compound	space group	system	theory	remark	result	experiment
LaPb2TaO6	C2/m	-	PBEsol	-	V/N 15.3 Å3/atom	-
hexagonal GaS	-	+1.5% strain applied along the [1-100] axis	PBE+D3(BJ)	-	static k value 8.9	unstrained GaS (P63/mmc): static permittivity = 8.63 (average over crystal directions)
Pb3Ti2SnO9	P4mm	-	r2SCAN	-	V/N 13.0 Å3/atom	-
TiTaMo	Imma	-	PET-OMat-S (machine-learned potential)	-	lowest zone-centre optic mode frequency (negative when imaginary) 130.9 cm-1	-
SnGe2	C2/m	(001)-plane biaxial strain: +1%	MACE-MPA-0 (machine-learned potential)	-	energy difference ΔE with respect to the unstrained lattice 1.287 meV/atom; ⟨σ∥⟩ (tension positive) 0.751 GPa	-
monoclinic InSe	C2/m	(001)-plane biaxial strain: +3.6%	PBE+D3(BJ)	without LO-TO splitting	highest phonon wavenumber at q = 0 (without LO–TO splitting) 196 cm-1	unstrained InSe (gamma (layered), R3m): highest zone-centre phonon = 227 cm⁻¹ (Raman)
In8P3As2Sb3	Pm	(100)-plane biaxial strain: -3%	SevenNet-0 (machine-learned potential)	-	energy difference ΔE with respect to the unstrained lattice 11.76 meV/atom; ⟨σ∥⟩ (tension positive) -2.127 GPa	-
Ga2PSb	Cm	-	PBE	-	DOS within ~0.2 eV of EF 0.343 states/eV per atom	-